Formula & Symmetry & Case & Functional & Result & experiment \\
\hline
B1 aluminium nitride & - & +0.75% uniaxial deformation along [001] & HSE06 & theoretical smallest valence-to-conduction band gap at the same k-point 7.256 eV; hole effective mass (harmonic mean over directions) 0.623 m_0; energy difference ΔE with respect to the unstrained lattice 0.520 meV per atom; uniaxial stress σ (positive in tension) 2.693 GPa & AlN (F-43m): smallest direct gap = 5.93 eV (film, spectroscopic ellipsometry) \\
rhombohedral GeTeF6 & R-3, #148 & external pressure of 5 GPa & PBEsol & theoretical smallest valence-to-conduction band gap at the same k-point 2.574 eV & - \\
hexagonal tungsten disulphide & P-6m2, #187 & external pressure of 4.5 GPa & r2SCAN+D3(BJ) & theoretical smallest valence-to-conduction band gap at the same k-point 2.079 eV & WS2 (P63/mmc): smallest direct gap = 1.97 eV (roughly, as the A exciton's energy, at an unstated temperature, by spectroscopic ellipsometry, on exfoliated multilayer flakes) \\
orthorhombic LaLuSe3 & Pnma, #62 & - & r²SCAN & theoretical smallest valence-to-conduction band gap at the same k-point 2.240 eV & - \\
tetragonal Ba2CdO3 & I4/mmm, #139 & cell parameters taken from Sr2CdO3 & HSE06 & theoretical smallest valence-to-conduction band gap at the same k-point 3.897 eV & - \\
monoclinic C8H4N2Se2 & P2_1/c, #14 & external pressure of 1 GPa & rVV10 & theoretical smallest valence-to-conduction band gap at the same k-point 2.550 eV & - \\
tetragonal Pb2SnSTe2 & I4/mmm, #139 & - & HSE06 & theoretical smallest valence-to-conduction band gap at the same k-point 0.564 eV & - \\
monoclinic CdPb2Sn3Te5Se & Cm, #8 & - & HSE06 & theoretical smallest valence-to-conduction band gap at the same k-point 0.919 eV & - \\
rhombohedral Ba3ZnO4 & R-3c, #167 & - & PBEsol & theoretical smallest valence-to-conduction band gap at the same k-point 2.076 eV & - \\
tetragonal Ga4PAsSb2 & I-42m, #121 & - & LAK & theoretical smallest valence-to-conduction band gap at the same k-point 0.967 eV & - \\
monoclinic gallium orthoarsenate & P2_1/c, #14 & - & PBEsol0 & theoretical smallest valence-to-conduction band gap at the same k-point 3.727 eV & - \\
monoclinic C2H10N2OS3W & P2_1/c, #14 & - & GW (G0W0@r2SCAN) & theoretical smallest valence-to-conduction band gap at the same k-point 4.744 eV & - \\
trigonal Bi2S2ICl & P3m1, #156 & - & r2SCAN-L & theoretical smallest valence-to-conduction band gap at the same k-point 1.391 eV & - \\
rhombohedral Sc6WO12 & R-3, #148 & - & GW (G0W0@HSE06) & theoretical smallest valence-to-conduction band gap at the same k-point 5.361 eV & - \\
orthorhombic ZnSiSbAs & I2_12_12_1, #24 & - & PBE0 & theoretical smallest valence-to-conduction band gap at the same k-point 1.629 eV & - \\
C8H4N2S2 & P21/c & at 2 GPa & SG4 & theoretical smallest valence-to-conduction band gap at the same k-point 2.746 eV & - \\
SnTeS4 & P2/m & +4.5% shear strain between [100] and [010] & rev-vdW-DF2 & theoretical smallest valence-to-conduction band gap at the same k-point 1.149 eV & - \\
Cd2ZnC10N4O8H14Cl4 & P-1 & - & PBEsol+SOC & theoretical smallest valence-to-conduction band gap at the same k-point 2.521 eV & - \\
triclinic Sr4As2ClBr & P-1, #2 & external pressure of 6 GPa & MS0 & theoretical smallest valence-to-conduction band gap at the same k-point 0.584 eV & - \\
rhombohedral aluminium hydride & R-3c, #167 & external pressure of 5 GPa & HSE06@PBE & theoretical smallest valence-to-conduction band gap at the same k-point 4.341 eV & AlH3 (R-3c) at ambient pressure: optical gap = 3.72 eV (powder, UV-vis diffuse reflectance absorption edge) \\
monoclinic In2WO6 & C2/m, #12 & - & HSE06 & theoretical smallest valence-to-conduction band gap at the same k-point 3.447 eV & - \\
orthorhombic CaAlNO & Pca2_1, #29 & - & HSE06 & theoretical smallest valence-to-conduction band gap at the same k-point 3.542 eV & - \\
trigonal Sn2ZrSSe5 & P3m1, #156 & - & HSE06 & theoretical smallest valence-to-conduction band gap at the same k-point 1.600 eV & - \\
tetragonal Ag2Cu2TiS4 & I-42m, #121 & - & B3LYP & theoretical smallest valence-to-conduction band gap at the same k-point 3.129 eV & - \\
cubic Sc2GeSe4 & Fd-3m, #227 & - & PBE0 & theoretical smallest valence-to-conduction band gap at the same k-point 1.934 eV & - \\
Ag2CaSiS4 & Pmn21 & - & SCAN & theoretical smallest valence-to-conduction band gap at the same k-point 2.495 eV & - \\
cubic Pb2HfZrO6 & Fm-3m, #225 & - & HSE06 & theoretical smallest valence-to-conduction band gap at the same k-point 3.489 eV; hole effective mass (harmonic mean over directions) 0.475 m_0 & - \\
orthorhombic CsInTe2 & Ama2, #40 & - & r²SCAN & theoretical smallest valence-to-conduction band gap at the same k-point 1.854 eV & - \\
CuAlTe2 & I-42d & +1.6% uniaxial strain along [100] & HSE06 & theoretical smallest valence-to-conduction band gap at the same k-point 2.169 eV; energy difference ΔE with respect to the unstrained lattice 0.933 meV per atom; uniaxial stress σ (positive in tension) 0.619 GPa & unstrained CuAlTe2 (I-42d): band gap = 2.06 eV (approximate) \\
monoclinic CsRbO2 & C2/c, #15 & - & GW (G0W0@r2SCAN) & theoretical smallest valence-to-conduction band gap at the same k-point 3.705 eV & - \\
orthorhombic MgHg2Zn3Te6 & Pmm2, #25 & - & HSE06 & theoretical smallest valence-to-conduction band gap at the same k-point 1.313 eV & - \\
B4AlP3As2 & Imm2 & - & MS0 & theoretical smallest valence-to-conduction band gap at the same k-point 1.538 eV & - \\